First-principles data

1. ZrTi$_2$CdC$_2$ [P6$_3$/mmc]: r2SCAN shear elastic modulus 82.4 GPa, E 206 GPa
2. Co$_{13}$Pt$_3$ [Imm2]: r2SCAN shear elastic modulus 83 GPa, E 222 GPa
3. CaLaScHfO$_6$ [P2$_1$]: r2SCAN shear elastic modulus 87 GPa, E 223 GPa
4. Bi2FeO6 [P-3]: r2SCAN+U shear elastic modulus 64 GPa, E 168 GPa
5. Mg$_3$B$_6$C$_8$ [C222$_1$]: r2SCAN shear elastic modulus 113 GPa, E 273 GPa
6. manganese disilicide (MnSi$_2$) [Cmce]: r2SCAN shear elastic modulus 111 GPa, E 265 GPa
7. LiMgVO4 [Cmcm]: r2SCAN shear elastic modulus 61 GPa, E 152 GPa
8. TlBiSnO$_6$ [P312]: r2SCAN shear elastic modulus 49 GPa, E 131 GPa
9. monoclinic wolframite scandium niobate: r2SCAN shear elastic modulus 69 GPa, E 184 GPa
10. NbCoB [Pmma]: r2SCAN shear elastic modulus 165 GPa, E 407 GPa
11. manganese tetraboride (MnB$_4$) [Pnnm]: r2SCAN shear elastic modulus 263 GPa, E 602 GPa
12. Sc$_5$Pt$_2$Bi [I4/mcm]: r2SCAN shear elastic modulus 17 GPa, E 46 GPa
13. Cs10MoAs14O3SI2 [P1]: r2SCAN+rVV10 shear elastic modulus 5 GPa, E 13 GPa
14. BiSiTe$_3$ [R$\bar{3}$]: r2SCAN+rVV10 shear elastic modulus 13 GPa, E 34 GPa
15. Cr$_2$ZnN [P6$_3$/mmc]: r2SCAN shear elastic modulus 104 GPa, E 249 GPa
16. scandium aluminate (ScAlO$_3$) [R3c]: r2SCAN shear elastic modulus 110 GPa, E 277 GPa; vs lab value: ScAlO3 (perovskite, Pnma): shear modulus 140 GPa (isotropic aggregate)
17. Zn$_2$FeScO$_5$ [P6$_3$/mmc]: r2SCAN+U shear elastic modulus 59 GPa, E 159 GPa
18. Mn$_3$Pd$_4$Te$_4$ [P$\bar{4}$3m]: r2SCAN shear elastic modulus 18 GPa, E 50 GPa
19. CuGa$_2$AsSe$_2$ [I$\bar{4}$m2]: r2SCAN shear elastic modulus 36 GPa, E 92 GPa
20. Sr$_3$Sn [Pm$\bar{3}$m]: r2SCAN shear elastic modulus 23 GPa, E 52 GPa
21. samarium monosulfide (SmS) [Fm$\bar{3}$m]: PBEsol shear elastic modulus 44 GPa, E 116 GPa; vs lab value: shear modulus 36.5 GPa (NaCl type, polycrystal), Young's modulus 83 GPa (piezoelectric ultrasonic composite oscillator)
22. Sr9Ni2Pd19 [P-3m1]: r2SCAN shear elastic modulus 35 GPa, E 93 GPa
23. MnCuP [Pnma]: r2SCAN shear elastic modulus 47 GPa, E 122 GPa
24. MnFe$_4$N$_5$ [I4/m]: r2SCAN shear elastic modulus 103 GPa, E 258 GPa
25. AlCr$_7$O$_{12}$ [R3]: r2SCAN+U shear elastic modulus 126 GPa, E 321 GPa
26. W$_3$Fe$_7$Si$_2$ [P3m1]: r2SCAN shear elastic modulus 122 GPa, E 309 GPa
27. AgMg$_2$(PO$_4$)$_2$ [P2$_1$/c]: r2SCAN shear elastic modulus 47 GPa, E 120 GPa
28. BaSr5O6 [C2/m]: r2SCAN shear elastic modulus 54 GPa, E 135 GPa
29. ZrSi$_3$ [Cmcm]: r2SCAN shear elastic modulus 93 GPa, E 223 GPa
30. Sc2PtAl [P4/mmm]: r2SCAN shear elastic modulus 51 GPa, E 133 GPa
31. TiCr$_2$GaC$_2$ [P6$_3$/mmc]: r2SCAN shear elastic modulus 117 GPa, E 287 GPa
32. BaMo$_2$O$_4$ [P2$_1$2$_1$2]: r2SCAN+U shear elastic modulus 34 GPa, E 91 GPa